First-principles data

hexagonal HfZr5N6 [P-6m2] (+1.2% (10-10) biaxial strain) was studied in r²SCAN, where its lattice constant c equals 16.64 Å, its density equals 8.158 g/cm³, its mean distance to the nearest neighbour equals 2.282 Å, its shortest distance from Hf to its first shell of neighbours equals 2.262 Å, its longest distance from Hf to its first shell of neighbours equals 2.289 Å and its strain normal to the (10-10) plane equals -0.621 %. trigonal WMoN2 [P3m1] (-0.5% (10-10) biaxial strain) was studied in GGA-PBEsol, where its lattice constant c equals 11.35 Å, its density equals 12.95 g/cm³, its mean distance to the nearest neighbour equals 2.141 Å, its shortest distance from W to its first shell of neighbours equals 2.118 Å, its longest distance from W to its first shell of neighbours equals 2.224 Å and its strain normal to the (10-10) plane equals 0.379 %. tetragonal Li5AgO2S [P4/mmm] (under uniaxial strain of +0.75% in the [100] direction) was studied in GGA-PBEsol, where its lattice constant c equals 8.096 Å, its density equals 2.941 g/cm³, its mean distance to the nearest neighbour equals 2.015 Å, its shortest distance from Li to its first shell of neighbours equals 1.919 Å, its longest distance from Li to its first shell of neighbours equals 2.027 Å and its mean transverse strain equals -0.120 %. trigonal Ir2Pd2GeSi [P3m1] (+1.5% (10-10) biaxial strain) was studied in GGA-PBE, where its lattice constant c equals 6.294 Å, its density equals 12.56 g/cm³, its mean distance to the nearest neighbour equals 2.462 Å, its shortest distance from Ge to its first shell of neighbours equals 2.456 Å, its longest distance from Ge to its first shell of neighbours equals 2.578 Å and its strain normal to the (10-10) plane equals -1.739 %. rhombohedral Sb2Te3 [R-3m] (under uniaxial strain of +1.5% in the [11-20] direction) was studied in PBE+D3(BJ) (remark: doubtful), where its lattice constant c equals 29.64 Å. In the lab, unstrained Sb2Te3 (tetradymite, R-3m) shows a = 4.25, c = 30.3 Å (298 K). Within GGA-PBEsol, rhombohedral FeO [R-3m] (remark: doubtful) is found to have a lattice constant c of 8.156 Å. As measured, it has a = 3.038, c = 7.559 Å (8 K, diffraction). Within GGA-PBE, CaSrTi2O6 [P4mm] (remark: doubtful) is found to have a lattice constant c of 8.038 Å. trigonal MgCdZn8Se10 [P3m1] (+3% (10-10) biaxial strain) was studied in r²SCAN, where its lattice constant c equals 34.37 Å, its density equals 4.913 g/cm³, its mean distance to the nearest neighbour equals 2.487 Å, its shortest distance from Se to its first shell of neighbours equals 2.472 Å, its longest distance from Se to its first shell of neighbours equals 2.698 Å and its strain normal to the (10-10) plane equals -2.442 %. Within GGA-PBEsol, Al2Cu [I4/mmm] (+1% uniaxial strain along [100]) is found to have a lattice constant c of 11.20 Å, a density of 4.536 g/cm³, a mean distance to the nearest neighbour of 2.608 Å, a shortest distance from Al to its first shell of neighbours of 2.608 Å, a longest distance from Al to its first shell of neighbours of 2.916 Å and a mean transverse strain of -0.280 %. Experiment gives unstrained Al2Cu (θ' (tetragonal), I4/mmm) a = 4.05, c = 5.8 Å (semicoherent precipitate in Al-Cu alloy). Experiment gives unstrained Al2Cu (θ, tetragonal, I4/mcm) a density of 4.34 g/cm³. Within r²SCAN, BVO4 [I-4] is found to have a lattice constant c of 7.242 Å, a density of 2.465 g/cm³, a mean distance to the nearest neighbour of 1.503 Å, a shortest distance from V to its first shell of neighbours of 1.707 Å and a longest distance from V to its first shell of neighbours of 1.707 Å. BaNi2P2O8 [R-3] (+1% biaxial strain in the (10-10) plane) was studied in GGA-PBEsol, where its lattice constant c equals 23.47 Å, its density equals 4.775 g/cm³, its mean distance to the nearest neighbour equals 1.724 Å, its shortest distance from O to its first shell of neighbours equals 1.527 Å, its longest distance from O to its first shell of neighbours equals 1.568 Å and its strain normal to the (10-10) plane equals -0.603 %. Measurements on unstrained BaNi2P2O8 (R-3) find a = 4.8, c = 23.273 Å (diffraction). Within GGA-PBEsol, tetragonal Tl2Te5 [I4/m] (-1.6% (110) biaxial strain) is found to have a lattice constant c of 7.265 Å, a density of 7.636 g/cm³, a mean distance to the nearest neighbour of 2.904 Å, a shortest distance from Tl to its first shell of neighbours of 2.885 Å, a longest distance from Tl to its first shell of neighbours of 2.893 Å and a strain normal to the (110) plane of 0.698 %. Within GGA-PBE, tetragonal Fe2NiNO [I4mm] (-0.8% (100) biaxial strain) is found to have a lattice constant c of 13.00 Å, a density of 6.562 g/cm³, a mean distance to the nearest neighbour of 1.930 Å, a shortest distance from Fe to its first shell of neighbours of 1.980 Å, a longest distance from Fe to its first shell of neighbours of 2.094 Å and a strain normal to the (100) plane of 0.735 %. Within r²SCAN, YNi4B [P6/mmm] (+3.6% biaxial strain in the (10-10) plane) is found to have a lattice constant c of 7.130 Å, a density of 7.280 g/cm³, a mean distance to the nearest neighbour of 2.250 Å, a shortest distance from B to its first shell of neighbours of 2.030 Å, a longest distance from B to its first shell of neighbours of 2.074 Å and a strain normal to the (10-10) plane of -2.633 %. Within GGA-PBE, hexagonal K2NCl [P-6m2] (remark: doubtful) is found to have a lattice constant c of 13.15 Å and a mean distance from the K site to its 6 nearest neighbours of 3.174 Å. tetragonal MgCu2 [I4/mmm] (under uniaxial strain of -3% in the [100] direction) was studied in GGA-PBE (remark: doubtful), where its lattice constant c equals 8.751 Å and its longest distance from Cu to its first shell of neighbours equals 3.265 Å. tetragonal Fe3Ni2 [P4/mmm] (+1.5% (100) biaxial strain) was studied in GGA-PBE, where its lattice constant c equals 18.52 Å, its density equals 8.107 g/cm³, its mean distance to the nearest neighbour equals 2.483 Å, its shortest distance from Ni to its first shell of neighbours equals 2.483 Å, its longest distance from Ni to its first shell of neighbours equals 2.546 Å and its strain normal to the (100) plane equals -0.697 %. Within GGA-PBE, L10 NiFe [P4/mmm] (-0.5% uniaxial strain along [100]) is found to have a lattice constant c of 3.585 Å, a density of 8.435 g/cm³, a mean distance to the nearest neighbour of 2.502 Å, a shortest distance from Ni to its first shell of neighbours of 2.502 Å, a longest distance from Ni to its first shell of neighbours of 2.522 Å and a mean transverse strain of 0.118 %. When unstrained NiFe (tetrataenite, P4/mmm) is measured, the density is 8.28 g/cm³. When unstrained NiFe (tetrataenite, tetraauricupride type, P4/mmm) is measured, a = 2.533, c = 3.582 Å (primitive tetragonal cell, Z=1). La4Ni3O8 [I4/mmm] (-1% biaxial strain in the (100) plane) was studied in GGA-PBE, where its lattice constant c equals 26.06 Å, its density equals 6.975 g/cm³, its mean distance to the nearest neighbour equals 2.149 Å, its shortest distance from La to its first shell of neighbours equals 2.354 Å, its longest distance from La to its first shell of neighbours equals 2.638 Å and its strain normal to the (100) plane equals 0.713 %. Experiment gives unstrained La4Ni3O8 (I4/mmm) a = 3.971, c = 26.106 Å (diffraction). Within GGA-PBE, stannite Cu2MnSnS4 (under uniaxial strain of -1.5% in the [100] direction) is found to have a lattice constant c of 10.96 Å, a density of 4.306 g/cm³, a mean distance to the nearest neighbour of 2.348 Å, a shortest distance from Sn to its first shell of neighbours of 2.479 Å and a longest distance from Sn to its first shell of neighbours of 2.479 Å. When unstrained Cu2MnSnS4 (stannite, I-42m) is measured, a = 5.49, c = 10.72 Å (300 K). When unstrained Cu2MnSnS4 (tetragonal, I-42m) is measured, the density is 4.343 g/cm³ (X-ray density). Within r²SCAN, hexagonal Pt2Ge [P63/mmc] (20 GPa) (remark: doubtful) is found to have a lattice constant c of 5.516 Å. β-MgCl2 (+0.5% (0001) biaxial strain) was studied in r2SCAN+D3(BJ) (remark: doubtful), where its lattice constant c equals 5.811 Å. When unstrained MgCl2 (P-3m1) is measured, a = 3.641, c = 5.927 Å (diffraction). orthorhombic ZrTiS4 [Pmmn] was studied in GGA-PBE (remark: doubtful), where its lattice constant c equals 17.55 Å. rhombohedral LiCo3Fe3Ge4 [R3m] (+1% (11-20) biaxial strain) was studied in GGA-PBE, where its lattice constant c equals 19.31 Å, its density equals 7.587 g/cm³, its mean distance to the nearest neighbour equals 2.429 Å, its shortest distance from Ge to its first shell of neighbours equals 2.399 Å, its longest distance from Ge to its first shell of neighbours equals 2.582 Å and its strain normal to the (11-20) plane equals -0.665 %. tetragonal WMoO6 [P4mm] was studied in GGA-PBE (remark: doubtful), where its lattice constant c equals 4.107 Å. Within GGA-PBEsol, rhombohedral Mg2SSe [R-3m] (-1.2% (11-20) biaxial strain) is found to have a lattice constant c of 18.20 Å, a density of 3.588 g/cm³, a mean distance to the nearest neighbour of 2.608 Å, a shortest distance from Mg to its first shell of neighbours of 2.589 Å, a longest distance from Mg to its first shell of neighbours of 2.686 Å and a strain normal to the (11-20) plane of 0.712 %. AgCoO2 [R-3m] was studied in GGA-PBEsol (remark: doubtful), where its lattice constant c equals 18.31 Å and its mean distance from the Ag site to its 6 nearest neighbours equals 2.631 Å. As measured, it has a = 2.873, c = 18.336 Å (3-layer polytype, powder). tetragonal LiSbO2 [P4mm] was studied in rev-vdW-DF2 (remark: doubtful), where its lattice constant c equals 4.060 Å. Within GGA-PBE, rhombohedral InAlO3 [R3c] (+0.5% (10-10) biaxial strain) is found to have a lattice constant c of 13.59 Å, a density of 5.937 g/cm³, a mean distance to the nearest neighbour of 1.953 Å, a shortest distance from O to its first shell of neighbours of 1.906 Å, a longest distance from O to its first shell of neighbours of 2.305 Å and a strain normal to the (10-10) plane of -0.324 %. Within GGA-PBEsol, rhombohedral Ni3Fe [R-3m] (under uniaxial strain of -1% in the [11-20] direction) is found to have a lattice constant c of 24.23 Å, a density of 9.169 g/cm³, a mean distance to the nearest neighbour of 2.433 Å, a shortest distance from Fe to its first shell of neighbours of 2.433 Å, a longest distance from Fe to its first shell of neighbours of 2.464 Å and a mean transverse strain of 0.293 %. tetragonal RhCo2Pt3 [P4/mmm] (under uniaxial strain of -0.5% in the [100] direction) was studied in GGA-PBE, where its lattice constant c equals 11.41 Å, its density equals 16.01 g/cm³, its mean distance to the nearest neighbour equals 2.657 Å, its shortest distance from Pt to its first shell of neighbours equals 2.643 Å, its longest distance from Pt to its first shell of neighbours equals 2.783 Å and its mean transverse strain equals 0.141 %. Within GGA-PBEsol, trigonal InAuPdSn [P3m1] (remark: doubtful) is found to have a lattice constant c of 5.484 Å.